Computed values

With r²SCAN+U, we obtain for hexagonal Cs2NaFeF6 a paramagnetic Curie temperature θp of -1.3 K. Calculations on La2Cu5Al5 [Pmmm] with r²SCAN yield an E_f of -0.45 eV per atom. With r²SCAN, we obtain for CaZr2TeO8 [Cmmm] an average net Bader charge per Ca atom of 1.61 e, an average net Bader charge per Zr atom of 2.69 e, an average net Bader charge per Te atom of 3.50 e and an average net Bader charge per O atom of -1.31 e. As measured, PdBi (monoclinic alpha-PdBi, P21) has a Debye temperature of 163 K (single crystal, calorimetric, heat capacity fit). Calculations on PdBi [P21/c] with r²SCAN (remark: metallic, and in good metals electrons carry most of the heat) yield a Pugh's ratio B/G of 3.94, a longitudinal wave velocity of 3.28 km/s, a shear-wave speed cs of 1.43 km/s, an average sound velocity of 1.61 km/s, a θD of 173 K and a κL,min of 0.44 W/(m·K). With r²SCAN+U, we obtain for CuFe2V3O12 [P-1] a volume of 13.0 Å³/atom. Calculations on Na2AgNiF6 [P21/c] with r²SCAN+U yield an E_f of -2.29 eV per atom. With r²SCAN+rVV10, we obtain for ordered La2Sn0.5Ge0.5Te [P2/m] a volume of 33.8 Å³/atom. With r²SCAN+rVV10, we obtain for C11H14CuN4O7 [P-1] a density of states effective mass for electrons of 20 m0, an effective density of states at the conduction band edge at 300 K of 2.2e+21 per cm³, a gap to the next-higher conduction band in the same spin channel of 0.86 eV, a valence-band density-of-states effective mass of 15 m0, an effective density of states for holes at T = 300 K of 1.4e+21 per cm³ and an energy offset ΔE to the next same-spin valence band of 0.18 eV. With r²SCAN, we obtain for YZrMn4Ge4 [P4/mmm] a d ln μ/d ln V of the magnetic moment μ of 0.83 and a bulk modulus (K) of 92.2 GPa. Calculations on Rb2PaPuO6 [P4/mmm] with HSE06 yield a computed energy band gap of 2.66 eV. With r²SCAN+rVV10, we obtain for Ge2Te3 [R-3m] a real part of the dielectric function at 633 nm of 6.9 and an optical dielectric constant (imaginary part, 633 nm) of 14. With r²SCAN, we obtain for CaCuCmO3Cl [P4/nmm] an average electron effective mass of 1.10 m0.